Calculated properties

Within r²SCAN+rVV10, Na<sub>2</sub>ZnSiO<sub>4</sub> (sodium zinc orthosilicate) (space group Pc) is found to have a highest AO figure of merit for longitudinal acoustic waves of 0.28 10⁻¹⁵ s³/kg, a Brillouin figure (n⁷p²/ρv)_max of 16.4 10⁻⁹ m² s/kg, a pressure coefficient of the mean refractive index of 1.20 10⁻³ per GPa and a highest photoelastic stress coefficient of 5.50 per TPa.
Be2 Cu1 Ga1 S4 (space group I-42m) was studied in HSE06 hybrid DFT, where its volume equals 16.5 Å3/atom.
Within r²SCAN+U, Cu3 O16 W4 Zn1 (space group P1) is found to have a maximum local magnetic moment of 0.74 μB, a magnetization of 0.00 T and a min(E<sub>non</sub>-FM) − E<sub>FM</sub> of -6 meV per magnetic atom.
alpha-sodium hexafluoroaluminate was studied in r2SCAN meta-GGA, where its r2SCAN phonon thermal conductivity in the a direction at room temperature from Boltzmann transport theory equals 1.40 W/(m·K), its b-axis κ<sub>l</sub> at room temperature obtained by solving the BTE with the r²SCAN functional equals 1.54 W/(m·K), its c-axis lattice thermal conductivity at room temperature from the Boltzmann transport equation with r2SCAN equals 1.48 W/(m·K), its MFP below which phonons contribute 50% of κ<sub>lat</sub> at room temperature (r²SCAN, BTE) equals 9.0 nm, its isotopically pure average lattice thermal conductivity at room temperature (r2SCAN, BTE) equals 1.48 W/(m·K) and its four-phonon (4ph) share of scattering among the phonons responsible for heat transport at room temperature from the Peierls–Boltzmann equation in r2SCAN equals 26.8 %.
Ag2 S2 Se1 Sn1 (space group Cmc2<sub>1</sub>) was studied in HSE06 hybrid DFT, where its volume equals 25.9 Å3/atom.
FeTiO<sub>3</sub> (iron(II) titanate) (space group Cc) was studied in derived from Berry phases for the Born charges (r²SCAN+U), where its largest principal component of the Born dynamical charge on titanium equals 6.16 e.
In the lab, C4 F6 Hg1 (P-1) shows a volume of 13.73 Å³/atom (110 K, diffraction). Within optB86b-vdW, C4 F6 Hg1 (space group P-1) is found to have a volume of 14.3 Å3/atom.
Within r²SCAN+rVV10, the (001) surface of Ag3GeTe4 (space group I-42m) is found to have a surface energy γ of 0.42 J/m².
Within r2SCAN meta-GGA, Fe7 Ni5 (113) (space group P4/mmm) is found to have a workfunction of 4.93 eV.
Ge1 N2 Sc3 (space group P6<sub>3</sub>/mmc) (at: M) was studied in r²SCAN, harmonic, where its minimum optical phonon frequency at q = 0 (r2SCAN, imaginary given as negative) equals 77 cm-1, its highest zone-centre mode frequency from r²SCAN, neglecting LO–TO splitting equals 560 cm-1, its lowest r2SCAN vibrational frequency among modes that double the unit cell (negative for an imaginary mode) equals 42 cm-1, its largest imaginary phonon frequency (r2SCAN, given as negative, 0 if none) equals 0 cm-1, its ω<sub>max</sub> (r2SCAN) equals 572 cm-1 and its mean phonon wavenumber at the r²SCAN level equals 316 cm-1.
Sb3 Te2 (space group R-3m) (start: PBEsol) was studied in G0W0 from PBEsol, where its G0W0 quasiparticle weight at the Fermi level (PBEsol starting point) equals 0.729, its Fermi-level band narrowing in one-shot GW starting from PBEsol equals -7 % and its occupied bandwidth from G₀W₀ on top of PBEsol equals 5.39 eV.
Within r²SCAN+rVV10, rhombohedral YOF (space group R-3m) is found to have a rigidity modulus of 71 GPa and an E of 185 GPa.
Within r2SCAN meta-GGA, ordered Mg<sub>0.25</sub>Hg<sub>0.75</sub>Se (100) (space group P-43m) is found to have an ionisation energy of 5.78 eV.
CoZnGa2 (space group P42/mnm) was studied in r2SCAN meta-GGA, where its volume equals 15.1 Å3/atom.
Within r2SCAN meta-GGA, Cu1 Pt2 (space group Pnma) is found to have a rigidity modulus of 77 GPa and an E of 207 GPa.
As2 Se1 Y3 (010) (space group Immm) was studied in r2SCAN meta-GGA, where its workfunction equals 2.90 eV.
Al3 Ge2 O14 Sb1 Sr3 (space group P321) was studied in r2SCAN meta-GGA, where its r2SCAN-calculated ε<sub>inf</sub> equals 3.06.
Within r2SCAN meta-GGA, Nb5 W3 (space group Im-3m) is found to have a rigidity modulus of 46 GPa and an E of 130 GPa.
Fe3 Mn2 (space group C2/c) was studied in r2SCAN meta-GGA, where its calculated energy band gap equals 0.00 eV.
ordered ZnTe<sub>0.25</sub>Se<sub>0.75</sub> (space group R3m) was studied in r²SCAN+rVV10, where its volume equals 23.8 Å3/atom.
Within r²SCAN, from the optical spectrum, Sc3RhSi3 (space group Pnma) is found to have an intraband plasma energy ħω_p of 1.79 eV.
Within r2SCAN meta-GGA, ordered Mg<sub>0.5</sub>Zn<sub>0.5</sub>O (space group P3m1) is found to have a highest principal lattice thermal conductivity (LTC) at room temperature from an r2SCAN phonon BTE calculation of 51.44 W/(m·K).
In the lab, GaP (F-43m) shows a smallest direct gap of 2.78 eV (298 K, at zone centre), a band gap of 2.24 eV (sphalerite, 298 K) and a density of 4.13 g/cm³ (zincblende, 300 K). zinc-blende GaP (space group F-43m) was studied in HSE06 hybrid DFT, where its calculated direct band gap equals 2.72 eV, its calculated E<sub>g</sub>^SOC equals 2.24 eV, its density ρ equals 4.09 g/cm3 and its E<sub>hull</sub> (compound itself excluded from the hull) equals -453 meV per atom.
Within rev-vdW-DF2, InSbSe (space group Pnma) is found to have a density ρ of 5.76 g/cm3 and an E<sub>hull</sub> (compound itself excluded from the hull) of 26 meV per atom.